{"formula": "platinum disulphide (PtS2)", "sg": "Fd-3m, #227", "xc": "PBE", "remark": "without LO-TO splitting", "highest optical phonon frequency at Γ [cm^-1]": 340, "experimental value": "PtS2 (P-3m1): highest zone-centre phonon 343 cm⁻¹ (film, Raman)"}
{"formula": "titanium niobium vanadium sulfide (Ti2NbVS8)", "sg": "Pmmm, #47", "case": "[010]–[100] shear strain: +1.5%", "xc": "AM05", "magnetic moment per atom [μB per atom]": 0.00}